Simulation summary

compound, space group, case, functional, remark, result, measured
In5GaSb6, Pmm2, -, HSE06, -, computed largest E_g near the Fermi energy 0.332 eV; computed electronic gap between occupied and empty levels 0.332 eV, -
MoO3-II, -, "Lu replacing Mo, 1 out of 8", r2SCAN+rVV10, -, computed largest E_g near the Fermi energy 1.084 eV; computed electronic gap between occupied and empty levels 1.084 eV, "undoped MoO3 (orthorhombic layered, Pnma): band gap 3.0 eV"
Ba3Zr2TiO9, #164, "neutral interstitial Ba, 30-atom supercell", HSE06, -, computed largest E_g near the Fermi energy 3.346 eV; computed electronic gap between occupied and empty levels 0.000 eV, -
ordered GaSe0.5S0.5, -, 2D form, HISS, -, computed largest E_g near the Fermi energy 3.379 eV; computed electronic gap between occupied and empty levels 3.379 eV, -
Ga6Al2P2SiSb5, #1, closely spaced impurity pair, r2SCAN, -, computed largest E_g near the Fermi energy 0.283 eV; computed electronic gap between occupied and empty levels 0.000 eV, -
SiO2, #19, -, LDA, -, computed largest E_g near the Fermi energy 5.513 eV; computed electronic gap between occupied and empty levels 5.513 eV, "SiO2 (amorphous, fused silica): band gap 9.0 eV (298 K)"
Ba3Hf2MnO9, #164, -, HSEsol, -, computed largest E_g near the Fermi energy 3.477 eV; computed electronic gap between occupied and empty levels 3.477 eV; maximum local spin moment 2.955 Bohr magnetons, -
ordered Mg0.5Cd0.25Zn0.25O, #8, "neutral H interstitial defect, 32-atom supercell", HSE06, -, computed largest E_g near the Fermi energy 2.287 eV; computed electronic gap between occupied and empty levels 0.000 eV, -
YSc4InN6, #6, "C replacing N (next to 1 In, 3 Sc and 2 Y), 1 out of 12", HSE12s, -, computed largest E_g near the Fermi energy 1.150 eV; computed electronic gap between occupied and empty levels 0.000 eV, -
PdSi3P4, #121, "neutral P-on-Si antisite defect (site 1 of 2), 32-atom supercell", rSCAN, -, computed largest E_g near the Fermi energy 0.433 eV; computed electronic gap between occupied and empty levels 0.000 eV, -
PtS4F, #2, "Cl replacing F, 1 out of 4", GW (G0W0 from r2SCAN), -, computed largest E_g near the Fermi energy 2.790 eV; computed electronic gap between occupied and empty levels 2.790 eV, -
Hf2ZrS2Se4, -, 2D form, r2SCAN, -, computed largest E_g near the Fermi energy 1.059 eV; computed electronic gap between occupied and empty levels 1.059 eV, -
ordered In0.4Al0.6P0.2Sb0.8, #44, "Sn replacing Sb (site 2 of 4), 1 out of 20", DD-RSH-CAM, -, computed largest E_g near the Fermi energy 0.353 eV; maximum local spin moment 0.089 Bohr magnetons, -
CoC6N6H3, #162, -, HISS, -, computed largest E_g near the Fermi energy 7.762 eV; computed electronic gap between occupied and empty levels 7.762 eV, -
ZnVF5, C2/c, "neutral Zn vacancy, 28-atom cell", r2SCAN, -, computed largest E_g near the Fermi energy 2.508 eV; computed electronic gap between occupied and empty levels 0.047 eV, -
CuAsO4, C2/c, "neutral Cu-on-As antisite, 36-atom cell", DSH, "doubtful: the cells may be in different spin or electronic states, so their differences needn't come from the stated change", computed largest E_g near the Fermi energy 1.882 eV; computed electronic gap between occupied and empty levels 1.882 eV, -